DFT results

K₂PtI₆ (P4/mnc) was studied in DFT (PBEsol) (remark: without LO-TO splitting), where its highest optical phonon frequency at Γ equals 183 cm-1. In the lab, K2PtI6 (P21/c) shows a highest zone-centre phonon of 184 cm⁻¹ (295 K, infrared absorption). Ti2FeCo (P4/mmm) was studied in DFT (PBEsol) (remark: without LO-TO splitting), where its highest optical phonon frequency at Γ equals 345 cm-1. Within SevenNet-l3i5 (machine-learned potential), Fe₃Co₃Pt₂ (Fmmm) (remark: without LO-TO splitting) is found to have a highest optical phonon frequency at Γ of 272 cm-1. Within SevenNet-0 (machine-learned potential), PdCo₂Pt₅Ni₂ (P2/m) (remark: without LO-TO splitting) is found to have a highest optical phonon frequency at Γ of 216 cm-1. Within SevenNet-0 (machine-learned potential), CdAuF₅ (P-1) (remark: without LO-TO splitting) is found to have a highest optical phonon frequency at Γ of 534 cm-1. Y₂Ni₃TlGe₄ (P-4m2) was studied in MACE-MPA-0 (machine-learned potential) (remark: without LO-TO splitting), where its highest optical phonon frequency at Γ equals 276 cm-1. Nb₃RuMo₄ (P4/mmm) was studied in DFT (PBEsol) (remark: without LO-TO splitting), where its highest optical phonon frequency at Γ equals 254 cm-1. Hf₂ZnC (Cmcm) was studied in PET-OMAD-S (machine-learned potential) (remark: without LO-TO splitting), where its highest optical phonon frequency at Γ equals 596 cm-1. Within rVV10, C₇Cl₅N (Pc) (remark: without LO-TO splitting) is found to have a highest optical phonon frequency at Γ of 2199 cm-1. Within SevenNet-l3i5 (machine-learned potential), BaCu3O4 (Pm-3n) (remark: without LO-TO splitting) is found to have a highest optical phonon frequency at Γ of 535 cm-1. Within SevenNet-l3i5 (machine-learned potential), CoPt3Cu4 (C2/m) (remark: without LO-TO splitting) is found to have a highest optical phonon frequency at Γ of 257 cm-1. PdCo6Au2In3 (P3m1) was studied in MACE-MPA-0 (machine-learned potential) (remark: doubtful: it relaxed to a cell whose proportions differ from the given one's by over 8%; without LO-TO splitting), where its highest optical phonon frequency at Γ equals 240 cm-1. C₁₀H₁₄FeN₄O₁₂ (P-1) (at 2 GPa) was studied in r2SCAN+rVV10 (remark: without LO-TO splitting), where its highest optical phonon frequency at Γ equals 3640 cm-1. SrBaHfVO6 (F-43m) was studied in MACE-MPA-0 (machine-learned potential) (remark: without LO-TO splitting), where its highest optical phonon frequency at Γ equals 756 cm-1. Sb3N5 (C2/c) was studied in DFT (PBEsol) (remark: without LO-TO splitting), where its highest optical phonon frequency at Γ equals 1081 cm-1. TaCoAgAl (F-43m) was studied in MACE-MPA-0 (machine-learned potential) (remark: without LO-TO splitting), where its highest optical phonon frequency at Γ equals 243 cm-1.